First-principles data

When Ta2V3 (Fmmm) (pressure: 12 GPa) is calculated with GGA-PBEsol, the V/N is 14.1 A^3/atom.
When SnPb2SiO8 (P2/m) is calculated with MACE-MPA-0 (machine-learned potential), the V/N is 12.4 A^3/atom.
We ran PET-MAD-S 1.6 (machine-learned potential) on Ti2TaNbC4 (P4mm) and found that its V/N is 10.7 A^3/atom.
We ran r²SCAN on Sn2Pb3Si3 (Cmm2) ((001) in-plane biaxial strain of -0.5%) and found that its V/N is 30.8 A^3/atom.
We ran HSE on Al3GaPAs2Sb (P1) and found that its V/N is 23.7 A^3/atom.
We ran HSE on Ir2InAl (P4/mmm) and found that its V/N is 15.0 A^3/atom.
When Mg2PbS3 (P-3m1) is calculated with PET-OMAD-S (machine-learned potential), the V/N is 20.1 A^3/atom.
We ran BEEF-vdW on chalcopyrite magnesium silicon phosphide (pressure: 1.5 GPa) and found that its V/N is 20.7 A^3/atom. In experiments on MgSiP2 (I-42d) at ambient pressure, the volume is 20.65 Å³/atom (diffraction).
When FrBaF3 (R3c) is calculated with optB86b-vdW, the V/N is 25.0 A^3/atom.
When Mg2ScAg (F-43m) is calculated with rev-vdW-DF2, the V/N is 20.3 A^3/atom.
We ran PBEsol+D3 on LaAg5 (F-43m) and found that its V/N is 19.2 A^3/atom.
When GeSi2 (P3m1) (+1.2% [0001] uniaxial strain) is calculated with r²SCAN, the V/N is 21.1 A^3/atom.
When Sn3Ge2C (I-4m2) (+1% [001] uniaxial strain) is calculated with HSE, the V/N is 24.0 A^3/atom.
We ran GGA-PBEsol on NaScS2 (R3m) and found that its V/N is 20.0 A^3/atom.
When Ga2Al5P4As3 (R3m) is calculated with GGA-PBEsol, the V/N is 21.4 A^3/atom.
When CrIr5 (Cmmm) is calculated with r²SCAN, the V/N is 13.9 A^3/atom.
When BaMg2Cu2 (I4/mmm) is calculated with r²SCAN+SOC, the V/N is 23.6 A^3/atom.
When Ca4Sn2SeO7 (Pm) is calculated with MACE-MPA-0 (machine-learned potential), the V/N is 15.1 A^3/atom.
When Ga2SnS (I-42d) is calculated with HSE, the V/N is 25.2 A^3/atom.
When Co2Zn2Ge (P-3m1) is calculated with r²SCAN, the V/N is 13.3 A^3/atom.
We ran PET-OMat-S (machine-learned potential) on Sb3Al2N5 (I-4m2) and found that its V/N is 15.0 A^3/atom.
When W2N (P63/mmc) (-0.8% biaxial strain in the (0001) plane) is calculated with HSE, the V/N is 11.8 A^3/atom.
When In4AlN5 (Imm2) (+1.2% [010] uniaxial strain) is calculated with GGA-PBEsol, the V/N is 14.4 A^3/atom.
When Zr5NbC2N4 (P-6m2) is calculated with r²SCAN, the V/N is 12.1 A^3/atom.